Simulation summary

Ba2TlP2 (space group Cmc21) by optB88-vdW (remark: doubtful) => density of states within about 0.2 eV of the Fermi level 0.314 states/eV per atom
HfInS2 (space group R-3m) by WC => density of states within about 0.2 eV of the Fermi level 0.419 states/eV per atom, mean Fermi velocity 5.999 10⁵ m/s
monoclinic intermetallic CoNi$_4$Cu$_3$ (space group P2/m), +1% biaxial strain parallel to (001) by hybrid DFT (HSE06) => density of states within about 0.2 eV of the Fermi level 0.272 states/eV per atom, spin polarisation near the Fermi level -17.85 %, largest spin moment on one atom 2.230 μB
L12 Fe3Ga (space group Pm-3m), +1% uniaxial strain along [110] by SCAN => density of states within about 0.2 eV of the Fermi level 0.420 states/eV per atom, mean Fermi velocity 3.511 10⁵ m/s, spin polarisation near the Fermi level -49.83 %, largest spin moment on one atom 2.531 μB [measured: unstrained Fe3Ga (Fm-3m): ordered moment = 2.5 μB (for Fe)]
rhombohedral Ge$_3$Te$_4$ (space group R$\bar{3}$m), at p = 1 GPa by rev-vdW-DF2 (remark: doubtful) => density of states within about 0.2 eV of the Fermi level 0.553 states/eV per atom
CsCl-type PdIn, +1.5% biaxial strain parallel to (111) by WC => density of states within about 0.2 eV of the Fermi level 0.378 states/eV per atom, mean Fermi velocity 9.394 10⁵ m/s
Ni2CoAl3 (space group P4/mmm), on the lattice of Pt2CoAl3 by DFT (LDA) => density of states within about 0.2 eV of the Fermi level 0.486 states/eV per atom
tetragonal intermetallic MnCo$_5$Ga$_4$ (space group P4/mmm) by optB86b-vdW => density of states within about 0.2 eV of the Fermi level 0.594 states/eV per atom, spin polarisation near the Fermi level 42.87 %, largest spin moment on one atom 2.799 μB
monoclinic ordered PtSi$_{0.25}$Ge$_{0.75}$ (space group Pm) by DFT (LDA) => density of states within about 0.2 eV of the Fermi level 0.255 states/eV per atom
rhombohedral Mg$_2$AgO$_6$Cl (space group R3) by EV93 => density of states within about 0.2 eV of the Fermi level 0.946 states/eV per atom
orthorhombic In$_2$B$_2$As$_3$Sb (space group Fmm2), at p = 0.5 GPa by TPSS => density of states within about 0.2 eV of the Fermi level 0.071 states/eV per atom
inverse Heusler Fe$_2$CoGe, -2% biaxial strain parallel to (110) by DFT-PBEsol => density of states within about 0.2 eV of the Fermi level 0.460 states/eV per atom, mean Fermi velocity 3.846 10⁵ m/s, spin polarisation near the Fermi level 31.74 %, largest spin moment on one atom 2.593 μB, magnetocrystalline anisotropy (positive for an easy axis) 0.013 meV/atom, magnetocrystalline anisotropy per volume (positive for an easy axis) 0.189 MJ/m³
rhombohedral magnesium tin sulfide (MgSn$_3$S$_4$) (space group R$\bar{3}$m) by DFT-PBEsol => density of states within about 0.2 eV of the Fermi level 0.042 states/eV per atom, shear modulus (Hill average) 31.09 GPa, Young's modulus (Hill average) 80.34 GPa, elastic constant C11 99.02 GPa, elastic constant C12 38.42 GPa, elastic constant C13 52.34 GPa
orthorhombic intermetallic CsKBi$_3$ (space group Fmmm) by optB86b-vdW => density of states within about 0.2 eV of the Fermi level 0.285 states/eV per atom
Zr2ScRu3 (space group Immm) by OFR2 => density of states within about 0.2 eV of the Fermi level 0.677 states/eV per atom
monoclinic intermetallic MgAg$_5$ (space group C2/m) by r²SCAN+SOC => density of states within about 0.2 eV of the Fermi level 0.256 states/eV per atom
tetragonal intermetallic CdCrRh$_2$ (space group P4/mmm) by AM05 => density of states within about 0.2 eV of the Fermi level 0.818 states/eV per atom, mean Fermi velocity 4.139 10⁵ m/s
tetragonal intermetallic V$_3$Ag$_2$ (space group I4/mmm), lattice fixed to that of Ti$_3$Ag$_2$ by WC => density of states within about 0.2 eV of the Fermi level 0.979 states/eV per atom
tetragonal barium iridium oxide (Ba$_2$IrO$_4$) (space group I4/mmm) by hybrid DFT (HSE06) => density of states within about 0.2 eV of the Fermi level 0.350 states/eV per atom
monoclinic InGeTe$_3$ (space group P2$_1$/m) by hybrid DFT (HSE06) => density of states within about 0.2 eV of the Fermi level 0.219 states/eV per atom
ScPtAuCu (space group Pmmm), +1.5% biaxial strain in the (001) plane by PBEsol+SOC => density of states within about 0.2 eV of the Fermi level 0.659 states/eV per atom, mean Fermi velocity 3.455 10⁵ m/s
NaCl-type CdSe, [110]–[001] shear strain: +3.6% by WC => density of states within about 0.2 eV of the Fermi level 0.299 states/eV per atom, mean Fermi velocity 4.246 10⁵ m/s, energy relative to the unstrained cell 2.396 meV/atom, shear stress 0.954 GPa
orthorhombic rhenium iron silicide (ReFe$_2$Si$_3$) (space group Cmmm) by MS-B86bl => density of states within about 0.2 eV of the Fermi level 0.455 states/eV per atom, spin polarisation near the Fermi level -34.23 %, largest spin moment on one atom 1.919 μB
orthorhombic ordered Ta$_{0.5}$Nb$_{0.5}$N (space group Pmma) by DFT-PBEsol => density of states within about 0.2 eV of the Fermi level 0.188 states/eV per atom
orthorhombic intermetallic Zn$_2$GaMg (space group Pmma) by hybrid DFT (HSE06) => density of states within about 0.2 eV of the Fermi level 0.268 states/eV per atom
Ga2Bi2Te5 (space group P-3m1) by r²SCAN+rVV10 => density of states within about 0.2 eV of the Fermi level 0.333 states/eV per atom
orthorhombic scandium gold sulfide (Sc$_2$AuS) (space group Cmcm) by SCAN+rVV10 => density of states within about 0.2 eV of the Fermi level 0.470 states/eV per atom
monoclinic Sc$_4$AsSe$_4$ (space group C2/m), lattice fixed to that of Sc$_4$AsTe$_4$ by DFT (LDA) => density of states within about 0.2 eV of the Fermi level 0.358 states/eV per atom
orthorhombic intermetallic Ta$_3$Mo$_5$ (space group Imm2), at p = 8 GPa by DFT-PBEsol => density of states within about 0.2 eV of the Fermi level 0.473 states/eV per atom
rhombohedral intermetallic Gd$_2$Rh$_3$Al (space group R$\bar{3}$m), at p = 7.5 GPa by PBEsol+U+SOC => density of states within about 0.2 eV of the Fermi level 0.426 states/eV per atom, largest spin moment on one atom 6.892 μB, largest orbital moment on one atom, in size 0.008 μB
tetragonal intermetallic La$_2$Pd$_4$GaAl$_3$ (space group P$\bar{4}$m2), -1.2% axial strain in the [001] direction by DFT (r2SCAN) => density of states within about 0.2 eV of the Fermi level 0.601 states/eV per atom, energy relative to the unstrained cell 0.261 meV/atom, uniaxial stress, positive in tension -0.569 GPa
tetragonal tantalum molybdenum boride (TaMo$_2$B$_2$) (space group P4/mbm) by r²SCAN+SOC => density of states within about 0.2 eV of the Fermi level 0.434 states/eV per atom